| crystal | space group | system | functional | result | experiment |
|---|---|---|---|---|---|
| Ba3TaTi2O9 | P-3m1 | - | DFT (r2SCAN) | unit-cell edge length a 5.708 angstrom; lattice parameter c 6.998 angstrom; density 7.002 g/cm³; mean nearest-neighbour (NN) spacing 2.170 angstrom | - |
| Cu2HgSiS4 | I-42m, #121 | 8 GPa | hybrid DFT (HSE06) | unit-cell edge length a 5.339 angstrom; lattice parameter c 10.03 angstrom; density 5.625 g/cm³; mean nearest-neighbour (NN) spacing 2.188 angstrom; shortest Hg–X distance (X in the first shell) 2.498 angstrom; longest Hg bond length in the first coordination shell 2.498 angstrom | Cu2HgSiS4 (orthorhombic, Pmn21) at ambient pressure: density = 5.2271 g/cm³ (X-ray density) |
| Ag2In2STe3 | C2 | at 1.5 GPa | hybrid DFT (HSE06) | unit-cell edge length a 13.69 angstrom; unit-cell edge length b 6.352 angstrom; lattice parameter c 6.264 angstrom; density 5.841 g/cm³; mean nearest-neighbour (NN) spacing 2.610 angstrom; shortest Ag–X distance (X in the first shell) 2.533 angstrom | - |
| C5H4N2O2 | P2_1/m, #11 | - | r2SCAN+D3(BJ) | unit-cell edge length a 5.934 angstrom; lattice parameter c 7.423 angstrom; density 1.667 g/cm³; mean nearest-neighbour (NN) spacing 1.155 angstrom; angle β between the conventional lattice vectors a and c 111.4 degrees | a = 6.008, b = 6.352, c = 7.483 Å (single crystal, 293 K, single-crystal X-ray diffraction, on the paper's own axes) |
| U2Ni2In | P4/mbm | +2.4% biaxial strain in the (001) plane | DFT (PBEsol) | unit-cell edge length a 7.628 angstrom; lattice parameter c 3.150 angstrom; density 12.84 g/cm³; mean nearest-neighbour (NN) spacing 2.766 angstrom; shortest U–X distance (X in the first shell) 2.705 angstrom; longest U bond length in the first coordination shell 2.773 angstrom | unstrained U2Ni2In (Mo2FeB2 type, P4/mbm): a = 7.39, c = 3.576 Å (powder, X-ray diffraction) |
| Bi8Te3 (bismuth telluride) | R-3m, #166 | - | DFT (r2SCAN) | unit-cell edge length a 4.500 angstrom; lattice parameter c 68.05 angstrom; density 8.577 g/cm³; mean nearest-neighbour (NN) spacing 3.093 angstrom; shortest Bi–X distance (X in the first shell) 3.060 angstrom; longest Bi bond length in the first coordination shell 3.280 angstrom | - |
| IrPtPdSi3 | P4mm | at 20 GPa | DFT (r2SCAN) | unit-cell edge length a 2.789 angstrom; lattice parameter c 9.851 angstrom; density 12.52 g/cm³; mean nearest-neighbour (NN) spacing 2.556 angstrom; mean distance d_avg of the 8 nearest atoms from the Ir site 2.541 angstrom | - |
| TiPd3 | Pmmn | - | DFT (r2SCAN) | unit-cell edge length a 4.434 angstrom; unit-cell edge length b 5.534 angstrom; lattice parameter c 4.854 angstrom; density 10.24 g/cm³; mean nearest-neighbour (NN) spacing 2.728 angstrom; shortest Pd–X distance (X in the first shell) 2.724 angstrom | - |
| Ruddlesden–Popper Sr3Ti2O7 | I4/mmm, #139 | -4.5% (110) biaxial strain | DFT (r2SCAN) | unit-cell edge length a 3.882 angstrom; lattice parameter c 19.47 angstrom; density 5.342 g/cm³; mean nearest-neighbour (NN) spacing 2.051 angstrom; shortest Sr–X distance (X in the first shell) 2.339 angstrom; longest Sr bond length in the first coordination shell 2.857 angstrom | unstrained Sr3Ti2O7 (Ruddlesden-Popper n=2, I4/mmm): a = 3.9 Å |
| SiS | Cmc21 | +0.75% uniaxial strain along [100] | rVV10 | unit-cell edge length a 3.383 angstrom; unit-cell edge length b 13.35 angstrom; lattice parameter c 3.972 angstrom; density 2.228 g/cm³; mean nearest-neighbour (NN) spacing 2.185 angstrom; shortest S–X distance (X in the first shell) 2.185 angstrom | unstrained SiS (phase not stated): density = 1.85 g/cm³ |
| ScBN2 | C2/m, #12 | ε_[100] = -2%, uniaxial | DFT (r2SCAN) | unit-cell edge length a 10.93 angstrom; unit-cell edge length b 2.708 angstrom; lattice parameter c 5.548 angstrom; density 3.755 g/cm³; mean nearest-neighbour (NN) spacing 1.634 angstrom; shortest N–X distance (X in the first shell) 1.404 angstrom | - |
| W2V2STe7 | P3m1 | -2% biaxial strain in the (0001) plane | r2SCAN+rVV10 | unit-cell edge length a 3.446 angstrom; lattice parameter c 28.07 angstrom; density 8.024 g/cm³; mean nearest-neighbour (NN) spacing 2.650 angstrom; shortest Te–X distance (X in the first shell) 2.669 angstrom; longest Te bond length in the first coordination shell 2.727 angstrom | - |